DFT results

When Na4CdAs2 (space group R-3m) is calculated with Hartree-Fock, the theoretical largest energy gap near the Fermi level is 6.113 eV and the theoretical E_gap (HOMO-LUMO) is 6.113 eV.
When Ge_Se in 1T-titanium diselenide (1 in 18) is calculated with r2SCAN+rVV10, the cell parameter a is 3.543 Å, the lattice constant c is 5.975 Å, the mean dopant–neighbour distance over the 3 closest atoms is 2.688 Å and the change in cell volume per atom is -2.139 %.
When V_Sb^0 (site 2 of 2) in ordered InAs0.5Sb0.5 (space group P1) (32-atom cell, from the pure elements) is calculated with PBEsol, the formation energy E_f is 2.17 eV.
When copper indium telluride (space group I-42d) is calculated with HSE06, the theoretical largest energy gap near the Fermi level is 0.982 eV and the theoretical E_gap (HOMO-LUMO) is 0.982 eV. Experiment gives it a band gap of 1.06 eV.
When BaSrNi4Zn6 (space group Amm2) is calculated with TM (remark: doubtful: it includes the strain energy of another functional's geometry), the formation energy is -0.18 eV per atom.
When V_Fe^0 in TiFeSi (space group P-62m) (27-atom cell) is calculated with r2SCAN, the near-Fermi-level density of states (DOS, window half-width ≈ 0.4 eV) is 0.663 states/eV per atom, the degree of spin polarisation around EF is -12.92 %, the total magnetization of the cell is 11.56 μB and the maximum spin magnetic moment on a single atom is 2.080 μB.
When the (110) surface of Li2O (space group Fm-3m) (4.9 Å film) is calculated with PBEsol, the theoretical E_gap is 3.08 eV. In the lab, bulk Li2O (Fm-3m) shows an optical gap of 6.6 eV (optical absorption).
We ran HSE06 on a film with its surfaces parallel to the (100) planes of Rh5Ge3 (about 14 Å thick) and found that its theoretical E_gap is 0.00 eV.
When the (101) surface of Sr2Pd (space group I4/mcm) (5.1 Å film) is calculated with r2SCAN, the near-Fermi-level density of states (DOS, window half-width ≈ 0.2 eV) is 0.538 states/eV per atom.
We ran r2SCAN+D3(BJ) on S_O in Sr3CaIrO6 (space group R-3c) (1 in 24) and found that its total magnetization of the cell is 4 μB and its maximum spin magnetic moment on a single atom is 0.534 μB.
When v_S^0 (site 3 of 3) in MoVS3Te (space group P-6m2) (36-atom cell) is calculated with r2SCAN+D3(BJ), the near-Fermi-level density of states (DOS, window half-width ≈ 0.4 eV) is 0.320 states/eV per atom, the degree of spin polarisation around EF is -9.73 %, the total magnetization of the cell is 7.671 μB and the maximum spin magnetic moment on a single atom is 1.517 μB.
When In_Al (3-fold site) in YAl3C3 (space group P63/mmc) (1 in 18) is calculated with LAK (remark: doubtful: it includes the strain energy of another functional's geometry), the substitution energy is 2.58 eV.
We ran GAM on Ga_Ge in CaNiAgGe (space group P4/nmm) (1 in 8) (remark: doubtful: it includes the strain energy of another functional's geometry) and found that its substitution energy is 0.14 eV.
We ran r2SCAN on MgRuNiAl (space group F-43m) and found that its near-Fermi-level density of states (DOS, window half-width ≈ 0.4 eV) is 0.402 states/eV per atom.
When Sc3Au2Cu (space group P-3m1) is calculated with HSE06 (remark: doubtful: it includes the strain energy of another functional's geometry), the formation energy is -0.67 eV per atom.
When ordered Ba0.5Sr0.5(111) surface (space group Fd-3m) (11.0 Å film) is calculated with r2SCAN, the specific surface energy is 0.45 J/m2.
When La6GeAs3S2 (space group P-1) is calculated with r2SCAN, the near-Fermi-level density of states (DOS, window half-width ≈ 0.4 eV) is 0.257 states/eV per atom.
When Sb_Ta in magnesium tantalate (space group P42/mnm) (1 in 8) is calculated with HSE06, the theoretical largest energy gap near the Fermi level is 4.575 eV and the theoretical E_gap (HOMO-LUMO) is 4.575 eV. Measurements on undoped MgTa2O6 (P42/mnm) find a band gap of 4.28 eV (absorption edge in optical transmission).
When Zn3As2O8 (space group P-1) is calculated with HSE06, the electron effective mass is 0.34 m₀.
We ran SCAN+rVV10 on Hf4Ga2S (space group P-1) and found that its near-Fermi-level density of states (DOS, window half-width ≈ 0.4 eV) is 0.566 states/eV per atom.
When Li2Ta3N5 (space group C2/m) is calculated with r2SCAN+SOC, the near-Fermi-level density of states (DOS, window half-width ≈ 0.4 eV) is 0.166 states/eV per atom.
When the (010) surface of HgSn3SbP (space group P21/m) (7.9 Å film) is calculated with PBEsol, the near-Fermi-level density of states (DOS, window half-width ≈ 0.2 eV) is 0.385 states/eV per atom.
When Al4InAs2Sb3 (space group Cm) is calculated with vdW-DF2, the electron effective mass is 0.06 m₀.
We ran PET-OMat-S (machine-learned potential) on Ti2ZrNi4Si4 (space group Immm) and found that its volume per atom is 13.4 A^3/atom.
We ran PBEsol on Cs2TeCl4I2(101) surface (space group I4/mmm) (6.3 Å film) and found that its E_vac − E_CBM is 3.57 eV.
We ran HSE06 on a neutral Bi vacancy in La2BiO2 (space group I4/mmm) (25-atom cell) and found that its near-Fermi-level density of states (DOS, window half-width ≈ 0.4 eV) is 0.188 states/eV per atom.
When RbLi2InCl6(11-20) surface (space group R-3) (12.7 Å film) is calculated with mBEEF, the E_vac − E_CBM is 3.90 eV.
When V_P^0 (site 4 of 4) in Ga2AlP2As (space group P1) (24-atom cell) is calculated with r2SCAN, the theoretical E_gap (HOMO-LUMO) is 0.000 eV.
We ran HSE06 on B substituting for Te in rock-salt GaTe (space group Fm-3m) (3.7% B) and found that its near-Fermi-level density of states (DOS, window half-width ≈ 0.4 eV) is 0.340 states/eV per atom.
We ran optB88-vdW on Ti2MoC2N (space group Imm2) and found that its near-Fermi-level density of states (DOS, window half-width ≈ 0.4 eV) is 0.389 states/eV per atom.
We ran HSE06 on As substituting for Te (site 2 of 6) in Be3CdZn2Te6 (space group P3m1) (1 in 24) (remark: doubtful: it includes the strain energy of another functional's geometry) and found that its substitution energy is 1.30 eV.
When InSn3Se4(110) surface (space group P4/mmm) (5.9 Å film) is calculated with HSE03, the near-Fermi-level density of states (DOS, window half-width ≈ 0.2 eV) is 0.146 states/eV per atom.